{"compound": "Ti3Co3Ge2Si", "space_group": "P-6", "method": "SevenNet-0 (machine-learned potential)", "bulk modulus [GPa]": 170}
{"compound": "B2 RuTi", "method": "RPBE", "bulk modulus [GPa]": 205}
{"compound": "tiemannite (mercury selenide)", "method": "DFT (PBEsol)", "bulk modulus [GPa]": 51, "experimental value": "bulk modulus = 51.6 GPa (zinc blende, high-pressure elastic constant measurement)"}
{"compound": "Ba3In2O6", "space_group": "I4/mmm", "method": "MACE-MPA-0 (machine-learned potential)", "bulk modulus [GPa]": 84}
{"compound": "Mg4SnSiO8", "space_group": "F-43m", "method": "SevenNet-0+D3(BJ) (machine-learned potential)", "bulk modulus [GPa]": 154}
{"compound": "Hf2SnSiO8", "space_group": "I-4m2", "method": "SevenNet-0 (machine-learned potential)", "bulk modulus [GPa]": 195}
{"compound": "Li3VTe3S", "space_group": "R3m", "method": "SevenNet-l3i5 (machine-learned potential)", "bulk modulus [GPa]": 12}
{"compound": "In3Ga2AlN6", "space_group": "Cm", "method": "SevenNet-0 (machine-learned potential)", "bulk modulus [GPa]": 150}